Calculated properties

Formula	Space group	System	experiment	Functional	Result
Nd2CuO4	I4/mmm	-	volume = 13.53 Å³/atom (diffraction)	PBEsol	volume 12.7 Å³ per atom
Mn2N	Pnnm	-	-	MS0	magnetic moment 1.58 μB per atom
LaYRh2In4	C2/m	-	-	optPBE-vdW	volume 23.0 Å³ per atom
Co5Cu	P2/m	-3% biaxial strain in the (010) plane	-	MEAM (force field)	energy relative to the unstrained cell 21.66 meV/atom; mean in-plane stress, positive in tension -10.43 GPa